DFT results

SCAN gives alpha-GaF3 a computed E_gap of 5.6 eV. Measurements on GaF3 (R-3c) find a band gap of 9.8 eV.
rSCAN gives Ba3HfTi2O9 in Amm2, no. 38 (uniaxial strain ε = -1% along [001]) a computed E_gap of 2.6 eV.
PBE+D3 gives Al4MgZnO8 in F-43m a computed E_gap of 4.3 eV.
PBE+D3(BJ) predicts that Ag2CdSnSe4 in I-42m, no. 121 has a computed E_gap of 0.0 eV.
PBEsol+D3(BJ) predicts that Na2CdPbO4 in I-4m2, no. 119 (pressure: 3 GPa) has a computed E_gap of 0.4 eV.
HSE06@PBE gives InAlPAs in Pmm2, no. 25 a computed E_gap of 1.8 eV.
vdW-DF gives Mo4CoPtNi2 in P4/mmm, no. 123 (cell parameters taken from Fe4CoPtNi2) a computed E_gap of 0.0 eV.
PBE predicts that NbW2Ga6 in C222 has a computed E_gap of 0.0 eV.
WC predicts that Y2O3 in R-3c, no. 167 has a computed E_gap of 4.4 eV. As measured, Y2O3 (Ia-3) has a band gap of 5.6 eV (approximate value).
rSCAN predicts that Sc2YGaAs4 in Pmmm (at 5 GPa) has a computed E_gap of 0.0 eV.
PBE predicts that Ge2BiSb3Te8 in Cm, no. 8 (uniaxial strain ε = -3% along [010]) has a computed E_gap of 0.0 eV.
HSE06@PBE gives a two-dimensional structure of MoSe2 a computed E_gap of 2.1 eV.
rev-vdW-DF2 predicts that rhombohedral LaGaO3 in R-3c (+1.5% biaxial strain in the (0001) plane) has a computed E_gap of 3.3 eV. Measurements on unstrained LaGaO3 (orthorhombic perovskite, Pnma) find a band gap of 4.4 eV.
PBE0 gives tetragonal PbTiO3 a computed E_gap of 3.9 eV.
PW91 predicts that CaCu5-type LaNi5 in P6/mmm (-0.8% biaxial strain in the (0001) plane) has a computed E_gap of 0.0 eV. In the lab, unstrained LaNi5 (P6/mmm) shows a band gap of 0 eV (a metal, no gap).
r2SCANh predicts that ScAlN2 in P4/mmm, no. 123 (biaxially strained by -2% in the (110) plane) has a computed E_gap of 1.8 eV.
r2SCAN+rVV10 gives Pd2Ni2SiGe3 in Pm (-2% biaxial strain in the (001) plane) a computed E_gap of 0.0 eV.
RPBE predicts that HfVN2F2 in Pm, no. 6 has a computed E_gap of 0.0 eV.
optB86b-vdW predicts that TaVWN3 in Amm2, no. 38 (pressure: 3 GPa) has a computed E_gap of 0.0 eV.
rev-vdW-DF2 predicts that Ga3Al2AsSb4 in Cm (-2% biaxial strain in the (001) plane) has a computed E_gap of 0.5 eV.
PBE0 predicts that KLaTi2O6 in P4/mmm, no. 123 (remark: doubtful: the cells may differ in a second way, such as a distortion that only some of them made, so their differences needn't come from the stated change) has a computed E_gap of 3.9 eV.
PBE0@PBE gives Cs2IBr in R-3m a computed E_gap of 5.6 eV.
HSE03 predicts that TiSn2S4Se2 in P3m1 (+4.5% shear strain between [1-100] and [0001]) has a computed E_gap of 0.7 eV.
PBE0@PBE gives PbZnSSe in P3m1, no. 156 (uniaxial strain ε = +1.5% along [1-100]) (remark: doubtful: the step to a band edge, which was taken from another method's bands, may not hold here) a computed E_gap of 0.9 eV.